Task: estimate the DFT-r2SCAN result for Heusler TiFe2Sn (space group Fm-3m) (remark: doubtful: the run may have ended in a false, metastable or unconverged electronic or spin state; without LO-TO splitting).
Answer: top optical phonon 278 cm-1

Task: estimate the SevenNet-l3i5 (machine-learned potential) result for Au2Cu2In (space group C2/m) (remark: without LO-TO splitting).
Answer: top optical phonon 152 cm-1

Task: estimate the SevenNet-0+D3(BJ) (machine-learned potential) result for In2GaAsSb2 (space group P3m1) (-0.75% biaxial strain in the (0001) plane) (remark: without LO-TO splitting).
Answer: top optical phonon 201 cm-1

Task: estimate the DFT-PBEsol result for Hf2N2O (space group I4/mmm) (remark: without LO-TO splitting).
Answer: top optical phonon 811 cm-1

Task: estimate the PET-OMAD-S (machine-learned potential) result for GaAl3SbAs3 (space group R3m) (remark: without LO-TO splitting).
Answer: top optical phonon 357 cm-1

Q: What does rVV10 give for As2Se3 (space group C2/m) (remark: without LO-TO splitting)?
A: The top optical phonon is 227 cm-1.

Q: What does DFT-PBEsol give for ZrTi2Pt3Si3 (space group P3m1) (+2% biaxial strain in the (0001) plane, other dimensions held) (remark: without LO-TO splitting)?
A: The top optical phonon is 320 cm-1.

Task: estimate the DFT-HSE06 result for gamma′-TaCo3 ((111) plane strained biaxially by +1.6%) (remark: without LO-TO splitting).
Answer: top optical phonon 303 cm-1

Task: estimate the r2SCAN+D3(BJ) result for Zn6Te5S (space group Cm) (remark: without LO-TO splitting).
Answer: top optical phonon 282 cm-1

Q: What does DFT-r2SCAN give for LuAlO3 (space group R3c) (remark: without LO-TO splitting)?
A: The top optical phonon is 764 cm-1.

Task: estimate the HISS result for Sr2CaLaIr (space group P4/mmm) (remark: without LO-TO splitting).
Answer: top optical phonon 140 cm-1

Q: What does DFT-PBEsol give for MgCdSc8Zr2 (space group I4/mmm) (+0.8% biaxial strain in the (110) plane) (remark: without LO-TO splitting)?
A: The top optical phonon is 255 cm-1.

Q: What does DFT-PBEsol give for Pb7S5Se2 (space group R-3m) (remark: without LO-TO splitting)?
A: The top optical phonon is 229 cm-1.

Task: estimate the PET-OMat-S (machine-learned potential) result for Zr5Ir (space group Cmmm) (remark: without LO-TO splitting).
Answer: top optical phonon 188 cm-1

Task: estimate the DFT-PBEsol result for In2GaPBi2 (space group P3m1) (remark: without LO-TO splitting).
Answer: top optical phonon 285 cm-1

Q: What does DFT (LDA) give for BiSAt (space group P2_1/m) (+1.5% uniaxial deformation along [100]) (remark: without LO-TO splitting)?
A: The top optical phonon is 247 cm-1.

Q: What does r2SCAN+rVV10 give for ordered Sn2Te2Se0.5S0.5 (space group P2/m) (remark: without LO-TO splitting)?
A: The top optical phonon is 181 cm-1.

Q: What does DFT-HSE06 give for NbV2Zn3 (space group C2/m) (remark: without LO-TO splitting)?
A: The top optical phonon is 283 cm-1.

Q: What does DFT-r2SCAN give for HfNbSi2C4 (space group P3m1) ((0001) plane strained biaxially by -0.75%) (remark: without LO-TO splitting)?
A: The top optical phonon is 821 cm-1.

Q: What does DFT-HSE06 give for Ir3In2Al (space group P4/mmm) ((001) plane strained biaxially by +1.2%) (remark: without LO-TO splitting)?
A: The top optical phonon is 364 cm-1.

Task: estimate the DFT-r2SCAN result for ordered Ga0.75Al0.25As0.5Sb0.5 (space group Pmm2) ((100) plane strained biaxially by -0.8%) (remark: without LO-TO splitting).
Answer: top optical phonon 359 cm-1

Q: What does DFT-HSE06 give for Bi2O2S (space group Pnnm) (+0.5% uniaxial deformation along [001]) (remark: without LO-TO splitting)?
A: The top optical phonon is 563 cm-1.

Task: estimate the r2SCAN+D3(BJ) result for 2H-WS2 (space group P63/mmc) (-1% biaxial strain in the (0001) plane) (remark: without LO-TO splitting).
Answer: top optical phonon 448 cm-1
As measured, WS2 (P63/mmc) has a highest zone-centre phonon of 438 cm⁻¹ (at 300 K, by infrared reflectance, on a pressed pellet).

Q: What does PET-MAD-S 1.6 (machine-learned potential) give for Zn4Hg2Se4TeS (space group Cm) (remark: without LO-TO splitting)?
A: The top optical phonon is 261 cm-1.

Q: What does MACE-MPA-0 (machine-learned potential) give for MgCu2SnOSe3 (space group Cm) (remark: without LO-TO splitting)?
A: The top optical phonon is 464 cm-1.

Task: estimate the PET-OMat-S (machine-learned potential) result for Cu4SnSb10 (space group R3m) (remark: without LO-TO splitting).
Answer: top optical phonon 205 cm-1

Task: estimate the DFT-r2SCAN result for CsYW2O8 (space group P-3m1) (remark: without LO-TO splitting).
Answer: top optical phonon 1003 cm-1

Task: estimate the PET-OMAD-S (machine-learned potential) result for SbAlNP (space group P222_1) (remark: without LO-TO splitting).
Answer: top optical phonon 757 cm-1

Task: estimate the DFT-HSE06 result for Sc2PbSb (space group R-3m) (remark: without LO-TO splitting).
Answer: top optical phonon 234 cm-1

Task: estimate the DFT-r2SCAN result for CdSiPAs (space group I212121) (remark: without LO-TO splitting).
Answer: top optical phonon 461 cm-1

Q: What does PBEsol+U+D3(BJ)-ATM give for Zn6ZrO8 (space group Fm-3m) (remark: without LO-TO splitting)?
A: The top optical phonon is 631 cm-1.

Task: estimate the r2SCAN+D4 result for SrCd2O3 (space group Immm) (remark: without LO-TO splitting).
Answer: top optical phonon 566 cm-1